compound & space group & system & functional & remark & result & experimental value \\
\hline
orthorhombic Zn₂BaO₃ & Immm & - & r2SCAN & - & calculated bandgap energy 2.11 eV & - \\
orthorhombic CoWP (210) & Pnma & non-spin-polarized & r2SCAN+rVV10 & - & γ_surf 2.38 J m⁻² & - \\
orthorhombic ZnCdMgTeO₆ & Pna2₁ & - & r2SCAN+rVV10 & - & net magnetization 0.00 μ_B/atom & - \\
tetragonal Sn₂OsCoNb₂ (103) & I4̄2d & - & r2SCAN & - & γ_surf 2.05 J m⁻² & - \\
cubic Al₂PtNi (331) & Fm3̄m & non-spin-polarized & r2SCAN & - & vacuum work function 4.66 eV & - \\
tetragonal Cd₇P₂O₄S₆F₄ & P4̄ & - & r2SCAN+rVV10 & - & volume per atom 19.7 A^3/atom & - \\
orthorhombic TaS₂ & Ama2 & - & r2SCAN+rVV10 & - & calculated minimum direct band gap 0.11 eV & - \\
triclinic K₂BaV₂P₄O₁₆ & P1̄ & - & r2SCAN+U & the magnetic order is undecided & maximum local magnetic moment 0.82 μ_B; Js 0.07 T; ferromagnetic stabilization energy relative to the lowest competing magnetic order 0.0 meV per magnetic atom & - \\
orthorhombic CsC₈ (010) & Cmmm & - & the study of adsorption in HSE06 (starting from r2SCAN's structures) & - & hybrid-DFT (HSE06) adsorption energy for *O 1.12 eV & - \\
HgB4As4S & I-4 & - & r2SCAN+rVV10 & - & net magnetization 0.00 μ_B/atom & - \\
triclinic Tl₂GeO₃ & P1̄ & carriers: electrons & HSE06 & - & smallest HSE06 direct gap between the first and second conduction bands near the band edge (up to 5 eV) 0.53 eV & - \\
Y6Ti21C26 & Fm-3m & (100) surface & r2SCAN & - & γ_surf 1.26 J m⁻² & - \\
ScNbFe3Ni & R3m & (01-12) surface & r2SCAN & - & γ_surf 2.28 J m⁻² & - \\
monoclinic SrC₂ & - & - & r2SCAN+rVV10 & - & volume per atom 19.0 A^3/atom & volume 19.25 Å³/atom (diffraction) \\
orthorhombic Hf₃Gd₂ & Cmcm & - & r2SCAN & - & elastic shear modulus 34 GPa; tensile modulus 87 GPa & - \\
Nd2BI3Br6 & P63/mcm & - & r2SCAN & - & volume per atom 41.8 A^3/atom & - \\
rhombohedral Ru₄WZrSc₂ (112̄0) & R3̄m & - & r2SCAN & - & vacuum work function 4.21 eV & - \\
tetragonal ZnCd₂CuS₄ & I4̄2m & - & r2SCANh & - & calculated minimum direct band gap 0.82 eV; crystal density 4.59 g cm⁻³; energy relative to the most stable decomposition products 80 meV/atom & - \\
monoclinic ZnBeSi₂As₄ & Pc & - & HSE06 & - & volume per atom 20.2 A^3/atom & - \\
Gd16O25 & R3 & - & r2SCAN & - & crystal density 7.65 g cm⁻³; energy relative to the most stable decomposition products 35 meV/atom; cohesive energy (E_coh) 6.90 eV/atom & - \\
sodalite-type Al₆Ca₄O₁₂S & I4̄3m & - & HSE06 & - & calculated bandgap energy 4.95 eV & - \\
TlAg8Cu8Al15S32 & P-4 & - & r2SCANh & - & calculated bandgap energy 1.72 eV & - \\
tetragonal Re₂Ta & I4/mmm & - & r2SCAN & - & elastic shear modulus 155 GPa; tensile modulus 401 GPa & - \\
hexagonal Re₃B₄ & P6₃/mmc & - & PBEsol & - & E_f -0.41 eV/atom & - \\
monoclinic CaSrN & C2/m & - & vdW-DF-cx & - & net magnetization 0.00 μ_B/atom & - \\
monoclinic ZrHf₂CaN₄ & P2/m & - & r2SCAN & - & volume per atom 12.2 A^3/atom & - \\
monoclinic Ca₃GeSe₃S & P2₁ & - & G0W0 with spin-orbit coupling & - & calculated bandgap energy 2.01 eV & - \\
tetragonal RuScLaBaSiO₃ & P4/nmm & - & r2SCAN & - & crystal density 6.20 g cm⁻³; cohesive energy (E_coh) 6.34 eV/atom; N(EF) 0.221 per eV per atom & - \\
orthorhombic Co₃Mn₂Ge & Cmmm & - & r2SCAN & - & E_f -0.18 eV/atom & - \\
orthorhombic Sc₂S₃ & Fddd & - & r2SCAN & - & calculated bandgap energy 1.38 eV & band gap 2.8 eV \\
CaY6ThC10 & P2/m & - & r2SCAN & - & crystal density 5.20 g cm⁻³; energy relative to the most stable decomposition products 31 meV/atom; cohesive energy (E_coh) 6.46 eV/atom; N(EF) 0.31 per eV per atom & - \\
rhombohedral ZnRe₆Mo₂W₃Hf₆ & R3̄m & - & r2SCAN & - & crystal density 15.91 g cm⁻³; cohesive energy (E_coh) 6.97 eV/atom; N(EF) 0.45 per eV per atom & - \\